Calculated properties

Within PET-OMAD-S+D3(BJ) (machine-learned potential), MgY2Se4 (R-3m) is found to have an energy of formation of -1.36 eV/atom.
NiGe (No. 59) was studied in HSE06, where its density of states within about 0.2 eV of the Fermi level equals 0.209 states/eV per atom and its mean Fermi velocity equals 6.180 10⁵ m/s.
Within PBEsol, CdBe2S2Se (No. 36) is found to have a mean electron mass of 0.50 m_e.
Within r2SCAN, HfP2 (No. 129) is found to have a density of 8.092 g/cm³, a mean distance to the nearest neighbour of 2.614 Å, a lattice constant a of 3.541 Å, a lattice constant c of 7.869 Å and a mean distance from the P site to its first shell of neighbours of 2.648 Å. Measurements on HfP2 (Pnma) find a density of 8.165 g/cm³ (X-ray).
Within BEEF-vdW, AgCuSc (No. 107) is found to have an energy of formation of -0.23 eV/atom.
Within PBEsol, HfZrSnC (P-6m2) is found to have an energy of formation of -0.87 eV/atom.
Within PET-OMat-S (machine-learned potential), CoTi3 (No. 194) is found to have a lowest optical phonon at the zone centre (negative if imaginary) of -142.5 cm⁻¹.
Within LDA+SOC, Al2Mo5V (No. 115) (remark: doubtful: it includes the strain energy of another functional's geometry) is found to have an energy of formation of -0.25 eV/atom.
TiW2TaSi4 (Pmm2) was studied in PBEsol, where its shear modulus (Hill average) equals 90.45 GPa, its Young's modulus (Hill average) equals 235.4 GPa, its Poisson's ratio (Hill average) equals 0.301, its longitudinal speed of sound in a polycrystal equals 5.662 km/s, its transverse speed of sound in a polycrystal equals 3.019 km/s and its elastic Debye temperature equals 408.8 K.
Within PET-OMat-S (machine-learned potential), AlMgCu6 (No. 225) is found to have a longitudinal speed of sound in a polycrystal of 5.200 km/s, a transverse speed of sound in a polycrystal of 2.611 km/s and an elastic Debye temperature of 372.6 K.
BiIn2Pt4Ti4Sb (No. 82) was studied in HSE06, where its computed band gap equals 1.22 eV.
Ag2BaGeSSe3 (No. 1) (+2% uniaxial strain along [100], other dimensions held) was studied in PET-OMat-S (machine-learned potential), where its lowest optical phonon at the zone centre (negative if imaginary) equals 32.49 cm⁻¹.
Hg8Ca3Sr (No. 8) was studied in PET-OMAD-S (machine-learned potential), where its bulk modulus equals 43 GPa.
Within r2SCAN, LiK2As (No. 160) (remark: doubtful: two programs disagree under PBEsol) is found to have a lattice constant c of 17.03 Å.
Sr2AgAl (Fm-3m) was studied in r2SCAN, where its density equals 4.214 g/cm³, its mean distance to the nearest neighbour equals 3.411 Å, its lattice constant a equals 7.877 Å and its mean distance from the Al site to its 8 nearest neighbours equals 3.411 Å.
3R-MoSe2 (+0.5% uniaxial strain along [1-100]) was studied in TASK, where its computed band gap equals 1.27 eV. In experiments on MoSe2 (3-layer polytype, R3m), the optical gap is 1.4 eV (nanostructure, 2 layers, 4 K, photoluminescence).
Ir2W (No. 63) (on the lattice of WNi2) was studied in WC, where its density of states within about 0.2 eV of the Fermi level equals 0.556 states/eV per atom.
Within LDA, AlAuI4 (No. 82) is found to have a computed band gap of 2.39 eV.
Within PBEsol, GaAlIn2N3Sb (No. 8) is found to have a volume of 18.0 Å³/atom.
CdTi2 (No. 139) was studied in r2SCAN (remark: without LO-TO splitting), where its top optical phonon equals 277 cm-1.
Within GLLB-SC, ZnSrBaF6 (No. 44) is found to have a mean electron mass of 0.79 m_e.
Fe2MnRu6Nb3 (No. 71) was studied in PET-OMat-S (machine-learned potential), where its transverse speed of sound in a polycrystal equals 2.952 km/s and its elastic Debye temperature equals 400.8 K.
Within r2SCAN, PtLi2H6 (No. 225) (+3.6% biaxial strain in the (001) plane) is found to have a density of 4.536 g/cm³, a mean distance to the nearest neighbour of 1.800 Å, a shortest distance from Li to its first shell of neighbours of 2.387 Å, a longest distance from Li to its first shell of neighbours of 2.451 Å and a strain normal to the (001) plane of -2.059 %.
Within PBEsol, Ga2Cu2Ba (No. 139) is found to have a resistivity times mean free path, ρλ (along c) of 17.14 10⁻¹⁶ Ω m².
Within MN15, MgCu2GeTe4 (No. 121) is found to have a volume of 28.5 Å³/atom.
Cd2B (No. 164) was studied in PBEsol, where its density of states within about 0.2 eV of the Fermi level equals 0.300 states/eV per atom, its Drude plasma energy (mean over directions) equals 7.899 eV, its Drude plasma energy (in the basal plane) equals 8.285 eV, its Drude plasma energy (along c) equals 7.066 eV, its resistivity times mean free path, ρλ (mean over directions) equals 9.538 10⁻¹⁶ Ω m² and its resistivity times mean free path, ρλ (in the basal plane) equals 8.699 10⁻¹⁶ Ω m².
Within PBEsol, Ca3Sn2PbSe6 (C2/m) is found to have a volume of 26.3 Å³/atom.
Within PBEsol, GaYF6 (No. 225) (+2% biaxial strain in the (001) plane) (remark: without LO-TO splitting) is found to have a top optical phonon of 607 cm-1.
Cu2PtCa (No. 160) was studied in r2SCAN, where its density equals 7.916 g/cm³, its mean distance to the nearest neighbour equals 2.554 Å, its lattice constant a equals 4.268 Å, its lattice constant c equals 14.45 Å and its mean distance from the Pt site to its 7 nearest neighbours equals 2.578 Å.
InCuNiHf (No. 216) was studied in LDA, where its energy of formation equals -0.37 eV/atom.
Within MACE-MPA-0 (machine-learned potential), SnNa2TeO6 (No. 146) (+1% uniaxial strain along [0001]) is found to have an energy relative to the unstrained cell of 0.335 meV/atom and a uniaxial stress, positive in tension of 0.783 GPa.
ZnPtCoTa (No. 119) was studied in r2SCAN, where its lowest optical phonon at the zone centre (negative if imaginary) equals 136.2 cm⁻¹.